* Mg4SnTe5 [I4/mmm]: r²SCAN theoretical density 5.122 g/cm3, average nearest-neighbor distance 2.961 Å, lattice parameter a 4.292 Å, cell parameter along the c axis 30.06 Å, average distance from the Mg site to its 6 nearest neighbors 3.016 Å
* Ga$_2$Al$_2$N$_3$P [#35]: GGA-PBEsol (remark: doubtful: the gap is so narrow that the bands may be inverted) reciprocal of the direction-averaged inverse hole effective mass 0.327 m_e
* LaTi$_2$Ni [#123], on the lattice of LaSc2Ni: r²SCAN (remark: without LO-TO splitting) highest phonon wavenumber at q = 0 (without LO–TO splitting) 197 1/cm
* MgZnO$_2$ [#164], +1% uniaxial strain along [0001]: DD-r²SCANH calculated lowest direct bandgap 4.760 eV [expt.: MgZnO2 (alloy, P63mc): band gap = 4.5 eV (film)]
* Sn$_6$SeTe$_5$ [#12]: r²SCAN frequency of the lowest Γ-point optical mode (negative values denote imaginary frequencies) -58.57 1/cm
* Mg$_2$RuH$_6$ [#225]: optB88-vdW calculated lowest direct bandgap 3.135 eV
* InScMo$_2$O$_8$ [#164], on the lattice of InAlMo2O8: BLYP calculated bandgap energy 2.8 eV
* monoclinic Cs2RbInF4 (cesium rubidium indium fluoride) [P2/m]: r²SCAN electron effective mass 0.62 m_e
* Sr$_2$Au$_3$Ga [#25]: PET-OMat-S (machine-learned potential) bulk modulus K 48 GPa
* WSCl$_4$ (tungsten thiotetrachloride) [#2], at 0.5 GPa: rVV10 (remark: without LO-TO splitting) highest phonon wavenumber at q = 0 (without LO–TO splitting) 540 1/cm
* Ca3La2 [R-3m]: DFT-LDA density of states within about 0.2 eV of the Fermi energy 1.477 states/eV per atom
* LaPtTe [P-6m2]: AM05+SOC density of states within about 0.2 eV of the Fermi energy 0.720 states/eV per atom, average v$_F$ 3.649 10⁵ m/s